Computed values

1. ordered FeCo₂In₀.₅Al₀.₅ (#166): DFT-LDA magnetic moment per atom 1.27 μB per atom
2. Ag₉InGeBi (#156): PW91 near-Fermi-level density of states (DOS, window half-width ≈ 0.4 eV) 0.328 states/eV per atom
3. hafnium molybdenum nitride (HfMoN₂) (#187): PET-OMat-S (machine-learned potential) K0 250 GPa
4. W: DFT-LDA atomic volume 15.4 Å^3/atom; vs measured: volume = 15.85 Å³/atom (diffraction)
5. RhNi2 (P-3m1): r²SCAN+rVV10 magnetic moment per atom 0.74 μB per atom
6. Mg2CdZn3Se6 (P3m1), -0.5% biaxial strain in the (11-20) plane: DFT (PBEsol) hole effective mass (harmonic mean over directions) 0.384 m_e, energy difference ΔE with respect to the unstrained lattice 0.404 meV atom⁻¹, mean biaxial stress (tension positive) -0.447 GPa
7. GeTi₃O₈ (#12): DFT (PBEsol) polycrystalline transverse sound velocity 4.961 km s⁻¹, θD from elastic constants 761.2 K
8. WNbGe₂Si₂ (#38): DFT-LDA near-Fermi-level density of states (DOS, window half-width ≈ 0.4 eV) 0.288 states/eV per atom
9. α-Ga2O3 (R-3c): DFT (PBE) atomic volume 10.0 Å^3/atom; vs measured: Ga2O3 (C2/m): volume = 10.44 Å³/atom (273 K, diffraction)
10. ThCr2Si2-type BaPd₂As₂: DFT (PBE) near-Fermi-level density of states (DOS, window half-width ≈ 0.2 eV) 0.460 states/eV per atom, intraband plasma frequency ωp (isotropic average) 4.391 eV, Drude plasma frequency for light polarized in the basal plane 4.110 eV, unscreened plasma frequency along c 4.906 eV, direction-averaged ρλ 15.75 10⁻¹⁶ Ω m², basal-plane ρλ 17.50 10⁻¹⁶ Ω m²
11. CdZnSeTe (P3m1), +0.8% uniaxial strain along [11-20]: Stillinger-Weber (force field) lowest zone-center optical phonon frequency (negative if imaginary) 68.76 cm-1
12. indium gallium selenide (In₅GaSe₆), 2D sheet, +2% biaxial strain in its plane: DFT (PBEsol) average distance from each atom to its closest neighbor 2.608 Å, thickness excluding van der Waals radii 5.331 Å, minimum first-shell distance around Ga 2.487 Å, d_max from Ga to its first coordination shell 2.618 Å
13. rock-salt ZnO (#225), +2% uniaxial strain along [110]: r2SCAN meta-GGA lowest zone-center optical phonon frequency (negative if imaginary) 197.9 cm-1
14. TiSn2PtS8 (P2/m), -2.25% uniaxial strain along [100], other dimensions held: DFT-LDA computed Eg 0.00 eV
15. intermetallic ZrHg₃ (#221): DFT (PBE) C44 41.46 GPa, Poisson's ratio from the Hill-averaged bulk and shear moduli 0.359, longitudinal sound velocity vl (polycrystalline) 3.016 km s⁻¹, polycrystalline transverse sound velocity 1.415 km s⁻¹, θD from elastic constants 169.0 K
16. titanium molybdenum chromium nitride (TiMo₄Cr₃N₈) (#156), -3% biaxial strain in the (0001) plane: r2SCAN meta-GGA atomic volume 8.9 Å^3/atom
17. barium scandium niobium oxide (BaSc₂NbO₆) (#155): SevenNet-l3i5 (machine-learned potential) formation energy -2.85 eV/atom
18. lithium chromium nickel oxide (Li₂CrNiO₄) (#74): PBE+U atomic volume 8.9 Å^3/atom
19. SiO2 (P6222), -1.5% biaxial strain in the (11-20) plane: DFT (PBE) strain along the (112̄0) plane normal 1.565 %
20. intermetallic IrCu (#221): DFT (PBEsol) (remark: doubtful) magnetic moment per atom 0.28 μB per atom
21. SnBiSbSe₄ (#160), +2% uniaxial strain along [0001]: r2SCAN meta-GGA mean lateral strain ε_lat -0.640 %
22. sodium lithium chromium oxide (NaLiCrO₄) (#63), +4.5% shear strain between [001] and [100]: PET-OMat-S (machine-learned potential) energy difference ΔE with respect to the unstrained lattice 2.059 meV atom⁻¹, shear component of the stress tensor 1.102 GPa
23. KMn4F13 (I-4): PBE+U magnetic moment per atom 0.89 μB per atom
24. lithium iodide (LiI) (#225), at 3 GPa: DFT (PBEsol) (remark: without LO-TO splitting) highest Γ-point phonon frequency 218 cm-1; vs measured: LiI (Fm-3m): highest zone-centre phonon = 144 cm⁻¹ (film, far-infrared transmission)
25. magnesium aluminum gallium oxide (Mg₃AlGaO₆) (#160): SevenNet-l3i5 (machine-learned potential) VRH shear modulus G 47.55 GPa, VRH Young's modulus 129.0 GPa, C11 217.1 GPa, C12 151.2 GPa, C13 89.09 GPa, C33 255.0 GPa
26. GeBiSb3S7 (P3m1), at 2 GPa: rVV10 unit-cell parameter a 3.946 Å, c lattice constant 21.14 Å, ρ 5.075 g cm⁻³, average distance from each atom to its closest neighbor 2.732 Å, minimum first-shell distance around Sb 2.690 Å, d_max from Sb to its first coordination shell 2.929 Å
27. cesium potassium cadmium selenide (CsKCdSe₂) (#115): DFT (PBEsol) ρ 4.298 g cm⁻³, average distance from each atom to its closest neighbor 2.998 Å, unit-cell parameter a 4.907 Å, c lattice constant 7.097 Å, average of the 4 shortest interatomic distances from the Cd site 2.789 Å
28. barium strontium titanium oxide (Ba₂SrTi₃O₉) (#156), -2% uniaxial strain along [1-100]: DFT (PBE) unit-cell parameter a 5.623 Å, c lattice constant 7.032 Å, ρ 5.524 g cm⁻³, average distance from each atom to its closest neighbor 2.052 Å, minimum first-shell distance around Ti 1.858 Å, d_max from Ti to its first coordination shell 1.952 Å
29. Ta₃VN₄O₄ (#8), on the lattice of Ta3NbN4O4: DFT (PBEsol) (remark: doubtful) hole effective mass (harmonic mean over directions) 1.230 m_e
30. CoAuCu2Sn4 (P3m1), at 3 GPa: DFT (PBE) atomic volume 19.0 Å^3/atom
31. rock-salt ScN, +2% biaxial strain in the (001) plane: SevenNet-l3i5 (machine-learned potential) energy difference ΔE with respect to the unstrained lattice 11.00 meV atom⁻¹, mean biaxial stress (tension positive) 7.298 GPa
32. yttrium gallium nitride (YGaN₂) (#156): r2SCAN meta-GGA atomic volume 14.9 Å^3/atom